Calculated properties

Formula, Space group, Case, Method, Remark, Result, measured
monoclinic FeMnO6P2, No. 8, -, PBE, -, total magnetic moment per atom 0.93 μB per atom, -
hexagonal Ag2AuIn, No. 187, -, PBEsol+D3(BJ), -, atomic volume 17.4 Å³ per atom, -
InAg3O2, R-3m, -, MACE-MPA-0 (machine-learned potential), -, C11 30.43 GPa; C12 27.25 GPa; C13 36.11 GPa; C33 65.25 GPa; C44 -0.68 GPa, -
tetragonal Ba2InO6Ta, No. 123, -, PBEsol, -, atomic volume 14.2 Å³ per atom, -
ScTaO4, P21/c, -, RPBE, doubtful: it includes the strain energy of another functional's geometry, heat of formation -3.03 eV atom⁻¹, -
anatase O2Ti, -, started as anatase, revPBE, -, calculated minimum vertical band gap 2.541 eV, smallest direct gap 3.5 eV (anatase)
cubic SrSnO3, Pm-3m, -, LAK, doubtful, orientationally averaged effective hole mass (harmonic average) 1.060 m_e, -
tetragonal ordered BaZr0.5Ti0.5O3, No. 123, +1.5% biaxial strain in the (110) plane, PBE, -, me* 0.67 m_e, -
Sr2RuSnO6, P4/mmm, -, AM05, -, total magnetic moment per atom 0.00 μB per atom, -
GaAl2P3, P3m1, -, PET-MAD-S 1.6 (machine-learned potential), -, bulk elastic modulus 80 GPa, -
monoclinic ordered In0.25Ga0.5Al0.25P, No. 8, +4.5% shear strain between [010] and [001], PBEsol, -, calculated band gap 0.96 eV, -
tetragonal ordered Sc0.25In0.5Al0.25N, No. 99, +1.6% uniaxial strain along [110], PBE, -, me* 0.13 m_e, -
rhombohedral AlCu, No. 166, -, PBEsol, -, atomic volume 13.3 Å³ per atom, AlCu (C2/m): volume 14.03 Å³/atom (diffraction)
S4SnTi, -, "2D form, -1.5% biaxial strain in its plane", PBE, -, mean nearest-neighbor separation 2.474 Å; z_max − z_min of the atomic positions 2.949 Å; smallest first-neighbour distance of sulfur 2.445 Å; longest S–neighbour distance in the first coordination sphere 2.608 Å, -
orthorhombic ordered Ga0.4Al0.6, No. 71, -, LDA, -, density of electronic states g(E) within roughly 0.2 eV on either side of the Fermi level 0.382 states/eV per atom, -
monoclinic ordered MgGe0.5Si0.5N2, No. 7, at 2.5 GPa, PBEsol, without LO-TO splitting, maximum zone-center phonon frequency (no LO-TO splitting) 887 cm⁻¹, -
tetragonal O8ScSi2Ta, No. 119, -2% uniaxial strain along [001], optB86b-vdW, -, me* 1.91 m_e, -
open-framework Si (Si24), -, -, spline MEAM (force field), -, atomic volume 21.0 Å³ per atom, "Si (Fd-3m): volume 20.02 Å³/atom (300 K, diffraction)"
hexagonal Ag3In3Mg2, No. 187, "+2.4% biaxial strain in the (0001) plane, other dimensions held", PBEsol, -, density of electronic states g(E) within roughly 0.2 eV on either side of the Fermi level 0.308 states/eV per atom, -
Bi2GeS4, -, "2D form, on the lattice of GeBi2Se4", r2SCAN, -, calculated band gap 0.00 eV, -
tetragonal ordered HgS0.6Se0.4, No. 119, -, PET-OMAD-S (machine-learned potential), -, lowest optical-branch frequency at the BZ center (negative for an imaginary mode) 11.89 cm⁻¹, -
AlCl3, -, sheet, LDA, -, calculated band gap 5.30 eV, -
trigonal BiFeMoP, No. 156, +3.38% shear strain between [0001] and [1-100], SCAN, -, total magnetic moment per atom 0.44 μB per atom, -
trigonal AlBiO4, No. 154, on the lattice of AlSbO4, mBJ, -, calculated band gap 2.69 eV, -
γ-N4Si3, No. 227, "+1.6% biaxial strain in the (110) plane, other dimensions held", PBEsol, -, calculated band gap 2.97 eV, unstrained N4Si3 (Fd-3m): band gap 5.05 eV
NiCu4, C2/m, -0.5% biaxial strain in the (100) plane, PET-MAD-S 1.6 (machine-learned potential), -, E_strain 0.453 meV per atom; ⟨σ∥⟩ (tension positive) -1.265 GPa, -
orthorhombic ordered W0.75Mo0.25Se2, No. 25, +1% biaxial strain in the (010) plane, PBE+D3(BJ), -, longest Mo–neighbour distance in the first coordination sphere 2.538 Å; strain perpendicular to the (010) plane -0.384 %, -
tetragonal ordered Sc0.5In0.5N, No. 123, -, PBEsol, -, bulk elastic modulus 194 GPa, -
rhombohedral GaIn2O6Sc, No. 146, +1.2% biaxial strain in the (0001) plane, PBE, -, atomic volume 12.2 Å³ per atom, -
cubic O6SbSrTa, No. 216, -, PBEsol, without LO-TO splitting, maximum zone-center phonon frequency (no LO-TO splitting) 930 cm⁻¹, -
cubic CGe3Sn4, No. 215, at 3 GPa, PBE, -, calculated band gap 0.00 eV, -
cubic Mg2Pb, No. 225, -, PW91, -, calculated band gap 0.00 eV, -